Sc2PdCu2, thin film exposing the (110) face, slab thickness of about 12 Å, surface indexed in the ordered cell by GGA-PBEsol → work function Φ 3.82 eV
monoclinic NbTi2SnS8 in C2, monoclinic, freestanding sheet, 2L by r2SCAN+D3(BJ) → work function Φ 5.76 eV
tetragonal Fe2CoPd3 (110) in P4/mmm, tetragonal, film thickness 3.7 Å by vdW-DF-C09 → work function Φ 4.62 eV
Pd2AsTe, thin film exposing the (11-20) face, thickness ~8 Å, S replacing the outermost Te atoms by GGA-PBEsol → work function Φ 5.06 eV
PtTa2Se6, tin-on-tantalum substitution in a sheet, on 1 of 6 sublattice sites by HSE (remark: doubtful) → work function Φ 5.70 eV
monoclinic Ge3Se4 (110) in C2/m, monoclinic, film thickness 14.3 Å by PBEsol+D3 → work function Φ 4.99 eV
monoclinic Y8FeGa2 (110) in C2/m, monoclinic, film thickness 4.8 Å by GGA-PBEsol → work function Φ 3.02 eV
1T-TaS2 in P-3m1, sheet, 5 layers by rVV10 → work function Φ 5.15 eV [measured: TaS2 (P-3m1): work function 5.2 eV]
tetragonal TaRhNiCu (100) in I-4m2, tetragonal, film thickness 7.6 Å by HSE → work function Φ 4.56 eV
cubic NbCoCuIn (110) in F-43m, cubic, film thickness 6.5 Å by GGA-PBEsol → work function Φ 4.55 eV
Ag5Al, thin film exposing the (11-20) face, parent-cubic {110} orientation, thickness of about 9 Å, with replacement of the outermost silver by gold by GGA-PBEsol → work function Φ 4.86 eV
tetragonal MnCoS2 in P-4m2, tetragonal, freestanding sheet, 1L by r2SCAN+rVV10 → work function Φ 5.01 eV